First-principles data

- orthorhombic Ga5P2As2Sb (space group Imm2): r2SCAN calculated band gap 0.78 eV
- monoclinic Sn2Se5 (space group C2/m): LDA (remark: doubtful: it includes the strain energy of another functional's geometry) formation energy -0.10 eV/atom
- InN (space group F-43m), +1.2% uniaxial strain along [111]: GFN1-xTB (tight binding) volume 17.5 Å³/atom [experimental value: unstrained InN (P63mc): volume = 15.39 Å³/atom (diffraction)]
- BSeCl (space group Amm2): LDA highest zone-centre vibration of the computed cell 1036 cm⁻¹
- tetragonal Li2MgTiSe4 (space group I-4): HSE06 calculated smallest direct gap 3.200 eV
- hexagonal CaNi2Si (space group P63/mmc): HISS calculated band gap 0.00 eV
- TiNb5W2Al4 (space group I4mm), +3.6% shear strain between [110] and [001]: MACE-MPA-0 (machine-learned potential) (remark: doubtful: the cells may differ in a second way, such as a distortion that only some of them made, so their differences needn't come from the stated change; without LO-TO splitting) highest zone-center phonon 314 cm-1
- triclinic Cd2SiGePSbAs2 (space group P1): r2SCAN calculated band gap 0.61 eV
- tetragonal TiZn2Ga (space group P4/mmm), using the VZn2Ga cell parameters: LDA calculated band gap 0.00 eV
- alpha-CO (space group P213), at 1.5 GPa: HSE06+D3 calculated band gap 7.61 eV
- rhombohedral ordered BaS0.5Te0.5 (space group R3m): HSE06 calculated smallest direct gap 3.252 eV
- hexagonal TiClI3 (space group P63mc), 3 GPa: HSE06+D3 calculated smallest direct gap 2.419 eV
- tetragonal RbKPo (space group I-4m2): DD-r2SCANH+SOC calculated band gap 2.58 eV
- tetragonal BaLaS2F (space group P4/nmm), (100) in-plane biaxial strain of +0.5%: r2SCAN calculated band gap 0.86 eV
- tetragonal MgCrO2 (space group P4/mmm): BLYP (remark: not the ground state) density of states within about 0.2 eV of the Fermi level 0.287 states/eV per atom, mean Fermi velocity 4.266 10⁵ m/s, spin polarisation near the Fermi level 56.85 %, largest spin moment on one atom 3.499 μB
- orthorhombic BePbS2 (space group Pmc21): PBEsol (remark: without LO-TO splitting) highest zone-center phonon 569 cm-1